Within r2SCAN, MgZnGeS4 in I-4, No. 82 (on the lattice of CdZnGeS4) is found to have a lowest optical phonon at the zone centre (negative if imaginary) of 109.2 cm⁻¹, a mean electronic relative permittivity of 4.958, a long-wavelength refractive index (mean over directions) of 2.227 and a birefringence (extraordinary less ordinary index) of 0.070.

beta-Ga2Se3 was studied in r2SCAN, where its volume equals 25.3 Å³ per atom. Experiment gives Ga2Se3 (Cc) a volume of 24.56 Å³/atom (diffraction).

Rb2LiIrBr6 in P-3m1, No. 164 was studied in PET-OMat-S (machine-learned potential), where its elastic constant C11 equals 19.11 GPa, its elastic constant C12 equals 5.54 GPa, its elastic constant C13 equals 0.91 GPa, its elastic constant C33 equals 19.03 GPa and its elastic constant C44 equals 0.25 GPa.

Cs2KLa3Te6 in C2/m, No. 12 was studied in r2SCAN+D3(BJ), where its static dielectric constant equals 11.8.

CoGe in Pnma, No. 62 (-3% biaxial strain in the (010) plane) was studied in r2SCAN, where its longest distance from Co to its first shell of neighbours equals 2.415 Å and its strain normal to the (010) plane equals 6.263 %.

GaVO4 in P2/c (on the lattice of InVO4) was studied in PBEsol, where its mean distance to the nearest neighbour equals 1.841 Å and its mean distance from the Ga site to its 6 nearest neighbours equals 2.128 Å.

BiInSe3 in R3m was studied in r2SCAN+rVV10, where its formation energy equals -0.55 eV per atom.

Within PET-OMAD-S (machine-learned potential), SrPtWO6 in P312, No. 149 is found to have a shear modulus (Hill average) of 37.33 GPa, a Young's modulus (Hill average) of 99.87 GPa, an elastic constant C11 of 181.0 GPa, an elastic constant C12 of 98.24 GPa, an elastic constant C13 of 75.21 GPa and an elastic constant C33 of 109.5 GPa.

Sc4AuCu3 in P4/mmm, No. 123 was studied in PET-MAD-S 1.6 (machine-learned potential) (remark: without LO-TO splitting), where its highest zone-center phonon frequency equals 233 cm⁻¹.

Within HSE06, Li4Pd4Ge in I4/mmm is found to have a formation energy of -0.57 eV per atom.

Li2TaNbO6 in P1, No. 1 was studied in MACE-MPA-0 (machine-learned potential), where its formation energy equals -2.72 eV per atom.

Y2Mn2CoNiGe4 in C222, No. 21 was studied in optB88-vdW (remark: doubtful: it includes the strain energy of another functional's geometry), where its formation energy equals -0.54 eV per atom.

Within mBEEF, Cd2La2Sb2N in I4/mmm, No. 139 (on the lattice of Mg2La2Sb2N) is found to have a calculated band gap of 0.00 eV.

Ga5N2AsSb2 in Cm was studied in PET-MAD-S 1.6 (machine-learned potential), where its volume equals 19.3 Å³ per atom.

Sc6WO12 in R-3, No. 148 (+5.4% shear strain between [1-100] and [0001]) was studied in SevenNet-0 (machine-learned potential), where its lowest optical phonon at the zone centre (negative if imaginary) equals 126.5 cm⁻¹.

InGa4N3As2 in R3m, No. 160 was studied in r2SCAN, where its lattice constant a equals 3.576 Å, its lattice constant c equals 44.52 Å, its density equals 5.915 g/cm³ and its mean distance to the nearest neighbour equals 2.060 Å.